Calculations on a Zn atom occupying a B lattice site in Ba₂SrB₂O₆ (R3̄m) (1 out of 8) with HSE06 yield a theoretical largest energy gap near the Fermi level of 4.527 eV, a theoretical energy gap between occupied and unoccupied states of 0.000 eV, a net spin magnetization integrated over the cell of 1 μ_B and a highest spin moment of any atom of 0.218 μ_B. Calculations on a Cl(O) center (2-fold site) in copper metasilicate (Pmma) (site fraction 1/18) with DD-RSH-CAM (remark: not the ground state; doubtful: the moment doesn't fit the electron count, so bands are partly filled on this k-mesh) yield a theoretical largest energy gap near the Fermi level of 5.812 eV, a theoretical energy gap between occupied and unoccupied states of 0.000 eV, a net spin magnetization integrated over the cell of 5.25 μ_B and a highest spin moment of any atom of 0.890 μ_B. As measured, undoped CuSiO3 (dehydrated dioptase, R-3) has a band gap of 3.52 eV (powder, 300 K, UV-VIS reflectance). With r2SCAN, we obtain for a S(F) center (4-fold site) in MnKRb2F6 (I4/m) (site fraction 1/18) a theoretical largest energy gap near the Fermi level of 1.354 eV and a theoretical energy gap between occupied and unoccupied states of 1.354 eV. Calculations on a Te(B) center in Ga3BAs4 (P1) (site fraction 1/4) with HISS yield a theoretical largest energy gap near the Fermi level of 0.768 eV, a theoretical energy gap between occupied and unoccupied states of 0.768 eV, a net spin magnetization integrated over the cell of 1 μ_B and a highest spin moment of any atom of 0.266 μ_B. With r2SCAN, we obtain for a Hg(Ag) center (6-fold site) in AgTeO3 (P2_1/m) (site fraction 1/8) a theoretical largest energy gap near the Fermi level of 1.175 eV and a theoretical energy gap between occupied and unoccupied states of 0.000 eV. Calculations on a 2D sheet of Mo3W2Se10 with r2SCAN yield a theoretical largest energy gap near the Fermi level of 1.547 eV and a theoretical energy gap between occupied and unoccupied states of 1.547 eV. With RS-DDH, we obtain for a Cu(Mg) center in pseudobrookite magnesium dititanate (site fraction 1/6) a theoretical largest energy gap near the Fermi level of 4.110 eV, a theoretical energy gap between occupied and unoccupied states of 4.110 eV, a net spin magnetization integrated over the cell of 1 μ_B and a highest spin moment of any atom of 0.771 μ_B. As measured, undoped MgTi2O5 (pseudobrookite, Cmcm) has a band gap of 3.4 eV. Calculations on ZrRa2O4 (I4/mmm) with HSE06 yield a theoretical largest energy gap near the Fermi level of 4.538 eV and a theoretical energy gap between occupied and unoccupied states of 4.538 eV. With HSE06, we obtain for CrSr2N3 (P-1) a theoretical largest energy gap near the Fermi level of 1.945 eV and a theoretical energy gap between occupied and unoccupied states of 1.945 eV. With mBEEF, we obtain for a Sn(i) (q = 0) center in Sn2BaO3 (C2) (36-atom simulation cell) a theoretical largest energy gap near the Fermi level of 0.624 eV and a theoretical energy gap between occupied and unoccupied states of 0.515 eV. With HSE06, we obtain for Zn4BeS5 (I-4m2) a theoretical largest energy gap near the Fermi level of 3.752 eV and a theoretical energy gap between occupied and unoccupied states of 3.752 eV. Calculations on SrBaSe2O8 (R-3) with PBEsol yield a theoretical largest energy gap near the Fermi level of 3.946 eV and a theoretical energy gap between occupied and unoccupied states of 3.946 eV. Calculations on a Pt(Si) center in Bi2Si3O9 (P6_3/m) (site fraction 1/6) with HISS yield a theoretical largest energy gap near the Fermi level of 2.438 eV and a theoretical energy gap between occupied and unoccupied states of 2.438 eV. Calculations on a Cl(O) center (site 2 of 4) in U2CaSrO8 (P2/m) (site fraction 1/16) with HSE06 yield a theoretical largest energy gap near the Fermi level of 1.896 eV, a theoretical energy gap between occupied and unoccupied states of 1.054 eV, a net spin magnetization integrated over the cell of 1 μ_B and a highest spin moment of any atom of 0.759 μ_B. Calculations on rhombohedral AlBiO3 (R3c) with HSE06 yield a theoretical largest energy gap near the Fermi level of 4.090 eV and a theoretical energy gap between occupied and unoccupied states of 4.090 eV. Calculations on a V(O) (q = 0) center (site 4 of 6) in Zn4CdMgO6 (Pm) (24-atom simulation cell) with PBEsol yield a theoretical largest energy gap near the Fermi level of 1.355 eV and a theoretical energy gap between occupied and unoccupied states of 1.355 eV. With r2SCAN, we obtain for Mo3WSe6Te2 (Imm2) a theoretical largest energy gap near the Fermi level of 0.851 eV and a theoretical energy gap between occupied and unoccupied states of 0.851 eV. Calculations on a Ru(Be) center in beta-beryllium oxide (site fraction 1/16) with DD-RSH-CAM yield a theoretical largest energy gap near the Fermi level of 5.234 eV, a theoretical energy gap between occupied and unoccupied states of 5.234 eV, a net spin magnetization integrated over the cell of 2 μ_B and a highest spin moment of any atom of 1.634 μ_B. When undoped BeO (wurtzite, P63mc) is measured, the band gap is 10.6 eV. With PBEsol, we obtain for a Cl(Br) center (next to 2 K, 3 Rb and 1 Tl) in TlKRb2Br4 (P2/m) (site fraction 1/16) a theoretical largest energy gap near the Fermi level of 3.590 eV and a theoretical energy gap between occupied and unoccupied states of 3.590 eV. Calculations on Cl substituting for Se (site 4 of 5) in Sn4Ge4S3Se5 (Pm) (1 in 10) with HSE06 yield a theoretical largest energy gap near the Fermi level of 1.112 eV and a theoretical energy gap between occupied and unoccupied states of 0.000 eV. Calculations on Ca2SnS4 (Pbam) with HISS yield a theoretical largest energy gap near the Fermi level of 2.042 eV and a theoretical energy gap between occupied and unoccupied states of 2.042 eV. Measurements on Ca2SnS4 (orthorhombic) find a band gap of 2.32 eV. Calculations on an As(S) center (5-fold site) in ZrBa6S8 (Fm-3m) (site fraction 1/16) with r2SCAN yield a theoretical largest energy gap near the Fermi level of 1.515 eV and a theoretical energy gap between occupied and unoccupied states of 0.000 eV. With rev-vdW-DF2, we obtain for an Y(Lu) (q = 0) center in LuYO3 (R3c) (30-atom simulation cell) a theoretical largest energy gap near the Fermi level of 4.305 eV and a theoretical energy gap between occupied and unoccupied states of 4.305 eV. Calculations on GeSi11 (C222) with r2SCAN0 yield a theoretical largest energy gap near the Fermi level of 1.828 eV and a theoretical energy gap between occupied and unoccupied states of 1.828 eV. Calculations on a P(Ge) (q = 0) center in a sheet of germanium phosphide (48-atom simulation cell) with PBEsol yield a theoretical largest energy gap near the Fermi level of 1.255 eV and a theoretical energy gap between occupied and unoccupied states of 0.000 eV. Calculations on a Ti(W) center in hexagonal tungsten trioxide (P6/mmm) (with 16.7% titanium) with HSE06 (remark: doubtful: the moment doesn't fit the electron count, so bands are partly filled on this k-mesh) yield a theoretical largest energy gap near the Fermi level of 1.297 eV, a theoretical energy gap between occupied and unoccupied states of 0.000 eV, a net spin magnetization integrated over the cell of 1 μ_B and a highest spin moment of any atom of 0.161 μ_B. Measurements on WO3 (hexagonal, P6/mmm) find an optical gap of 3.17 eV (nanostructure, hydrothermal nanosheet film grown with 20% ethanol, UV-Vis Tauc plot). With HSE06+D3(BJ), we obtain for PbCa2I6 (P-31m) a theoretical largest energy gap near the Fermi level of 4.062 eV and a theoretical energy gap between occupied and unoccupied states of 4.062 eV. Calculations on a Be(Zn) center in zinc telluride (P6_422) (site fraction 1/12) with LDA yield a theoretical largest energy gap near the Fermi level of 0.348 eV and a theoretical energy gap between occupied and unoccupied states of 0.348 eV. In the lab, undoped ZnTe (F-43m) shows a band gap of 2.39 eV (2 K). Calculations on MgCaLi2Cl6 (R3) with DSH yield a theoretical largest energy gap near the Fermi level of 8.976 eV and a theoretical energy gap between occupied and unoccupied states of 8.976 eV. Calculations on Sn2CdBeAs4 (I-42m) with HSE06 yield a theoretical largest energy gap near the Fermi level of 0.643 eV and a theoretical energy gap between occupied and unoccupied states of 0.643 eV. With r2SCANh, we obtain for Ag9BS6 (P1) a theoretical largest energy gap near the Fermi level of 1.235 eV and a theoretical energy gap between occupied and unoccupied states of 1.235 eV. With r2SCAN+rVV10, we obtain for a Sb(Zn) center (site 3 of 3) in Zn3HgMg2S6 (Cm) (site fraction 1/9) a theoretical largest energy gap near the Fermi level of 0.892 eV and a theoretical energy gap between occupied and unoccupied states of 0.458 eV.